According to PBEsol, trigonal In2NP [P-3m1, no. 164] (remark: doubtful) has a mean Fermi velocity of 7.040 10⁵ m/s.
According to LDA, monoclinic GeSiO4 [Cm, no. 8] (Cm-type order, 25% pairs of dissimilar atoms) (remark: doubtful: it includes the strain energy of another functional's geometry) has an energy relative to the Cm order with 75% unlike pairs of -2.740 meV/atom.
At the PBE level, orthorhombic InOF (indium oxyfluoride) [Fddd, no. 70] (ε_biax = +0.75% in the (010) plane) shows a lattice constant a of 7.195 Å, a lattice constant b of 8.411 Å, a lattice constant c of 10.40 Å, a density of 6.325 g/cm³, a mean distance to the nearest neighbour of 2.166 Å and a shortest distance from F to its first shell of neighbours of 2.154 Å. In the lab, InOF (Fddd) shows a = 7.039, b = 8.356, c = 10.186 Å (diffraction, on the paper's own axes). In the lab, unstrained InOF (Fddd) shows a density of 6.6 g/cm³.
At the PBEsol+D3(BJ) level, monoclinic In8Te2Se3S3 [Pm, no. 6] shows a hole mass (harmonic mean over directions) of 0.152 m_e.
At the HSE06@PBE level, trigonal Zn2CdSSe2 [P3m1, no. 156] (at 0.5 gigapascals) shows a theoretical smallest direct gap of 2.249 eV.
According to r2SCAN+rVV10, hexagonal MoNbSe2Te2 [P-6m2, no. 187] (ε_biax = +2% in the (0001) plane) has a density of states within about 0.2 eV of the Fermi level of 0.566 states/eV per atom.
According to PBE+D3, trigonal Ga3PAsSb [P3m1, no. 156] (at the lattice parameters of Al3PAsSb) has a density of states within about 0.2 eV of the Fermi level of 0.034 states/eV per atom.
At the PBEsol level, hexagonal La-Hg compound La3Hg [P63/mmc, no. 194] shows a density of states within about 0.2 eV of the Fermi level of 1.301 states/eV per atom.
According to PET-OMat-S (machine-learned potential), trigonal AlInPSb [P3m1, no. 156] (ε_biax = -1% in the (10-10) plane) has a volume of 27.6 Å³ per atom.
According to PET-OMAD-S (machine-learned potential), tetragonal Y6AlC2Pb [P4/mmm, no. 123] (remark: without LO-TO splitting) has a highest zone-center phonon frequency of 504 cm⁻¹.
At the PBE+D3(BJ) level, ZrNI [R-3m] (-1.5% biaxial strain in the (0001) plane) shows a theoretical smallest direct gap of 1.695 eV.
According to PBE, Ga2PAs [P-4m2] (on the lattice of In2PAs) (remark: doubtful) has an elastic constant C44 of 30.88 GPa, a Poisson's ratio (Hill average) of -0.026, a longitudinal speed of sound in a polycrystal of 3.920 km/s, a transverse speed of sound in a polycrystal of 2.807 km/s and an elastic Debye temperature of 297.9 K.
According to HSE06, a sheet of MoTe2 has a theoretical smallest direct gap of 1.551 eV.
At the PBE level, orthorhombic TaNb3N4 (tantalum niobium nitride) [Cmmm, no. 65] shows a theoretical band gap of 0.00 eV.
At the PET-MAD-S 1.6+D3(BJ) (machine-learned potential) level, trigonal Bi3Te2Se [P3m1, no. 156] (ε_biax = -2.4% in the (0001) plane) shows a volume of 32.7 Å³ per atom.
According to r2SCAN, hexagonal Ni2P (dinickel phosphide) [P-62m, no. 189] (under uniaxial strain of -2.4% in the [0001] direction) has a volume of 10.8 Å³ per atom. Experimentally, unstrained Ni2P (P-62m) has a volume of 11.17 Å³/atom (diffraction).
According to SCAN, a two-dimensional (2D) nanosheet of Pt3TeSSe4 (uniaxially strained by +1.6% along a shortest lattice vector) (remark: doubtful) has an ionization potential of 6.01 eV.
According to r2SCAN, a two-dimensional (2D) nanosheet of ZrSeTe (uniaxially strained in-plane by +2%, normal to a shortest lattice vector) has a density of states within about 0.2 eV of the Fermi level of 0.161 states/eV per atom.
According to PBEsol, tetragonal NbP (niobium phosphide) [I41md, no. 109] has a shear modulus (Hill average) of 113.5 GPa, a Young's modulus (Hill average) of 287.0 GPa, an elastic constant C11 of 346.6 GPa, an elastic constant C12 of 167.7 GPa, an elastic constant C13 of 136.0 GPa and an elastic constant C33 of 273.7 GPa. In experiments on it, the C11 is 350 GPa (tetragonal non-centrosymmetric, single crystal, 77 K, ultrasound pulse-echo) and the C33 is 280 GPa (tetragonal, 1.8 K, ultrasound pulse-echo with density).
According to HSE06@PBE, tetragonal TaO2F (tantalum dioxyfluoride) [P42/mmc, no. 131] (at 6 gigapascals) has a theoretical band gap of 3.96 eV. In experiments on TaO2F (perovskite-type with empty A site, Pm-3m) at ambient pressure, the band gap is 4.1 eV (powder, diffuse reflectance).
According to MACE-MPA-0+D3(BJ) (machine-learned potential), tetragonal CdK2H2Br2 [P4/mmm, no. 123] has a lowest optical phonon at the zone centre (negative if imaginary) of 42.93 cm⁻¹.
At the MACE-MPA-0 (machine-learned potential) level, orthorhombic HfZrSiO6 [P2221, no. 17] (P2221-type order, 100% pairs of dissimilar atoms) shows a formation energy of -3.17 eV per atom.
According to PBEsol, PTaO4 [Cmmm] (+1% uniaxial strain along [010]) has a lattice constant a of 6.480 Å, a lattice constant b of 6.620 Å, a lattice constant c of 2.660 Å, a density of 8.029 g/cm³, a mean distance to the nearest neighbour of 1.771 Å and a shortest distance from O to its first shell of neighbours of 1.673 Å.
According to PBE, rhombohedral SnPbGe2 (tin lead germanide) [R3m, no. 160] (under uniaxial strain of +1% in the [0001] direction) has a theoretical band gap of 0.00 eV.
At the PBEsol level, orthorhombic Ag2S (silver sulfide) [Cmcm, no. 63] shows a lowest optical phonon at the zone centre (negative if imaginary) of 27.83 cm⁻¹.
According to PBE+D3(BJ), monoclinic Nb2WMoS8 (niobium tungsten molybdenum sulfide) [Cm, no. 8] (under uniaxial strain of -1.5% in the [001] direction) has a lattice constant a of 24.46 Å, a lattice constant b of 3.243 Å, a lattice constant c of 5.518 Å, a density of 5.620 g/cm³, a mean distance to the nearest neighbour of 2.412 Å and a shortest distance from S to its first shell of neighbours of 2.397 Å.
According to r2SCAN, Na2Li6CrO6 [P63cm] has a largest spin moment on one atom of 1.840 μB.
According to PET-OMat-S (machine-learned potential), MgZnSe2 [R-3m] (+2% uniaxial strain along [0001]) has a volume of 20.4 Å³ per atom.
According to r2SCAN+D4, B3 lithium chloride has a formation energy of -2.11 eV per atom. Experiment gives LiCl (Fm-3m) a formation enthalpy of -408.5 kJ/mol, or -2.117 eV/atom (compiled standard enthalpy).
According to MS2, hexagonal Co-Ag-Al compound Co2AgAl [P-6m2, no. 187] has a density of states within about 0.2 eV of the Fermi level of 0.509 states/eV per atom, a mean Fermi velocity of 3.993 10⁵ m/s, a spin polarisation near the Fermi level of -26.73 % and a largest spin moment on one atom of 1.517 μB.
At the GW (G0W0 from LDA) level, cubic CsNaSe (cesium sodium selenide) [F-43m, no. 216] shows a theoretical band gap of 2.62 eV.
At the PBEsol level, tetragonal Co-Ag compound Co2Ag [I4/mmm, no. 139] (ε_biax = -2.4% in the (001) plane) shows a strain normal to the (001) plane of 3.341 %.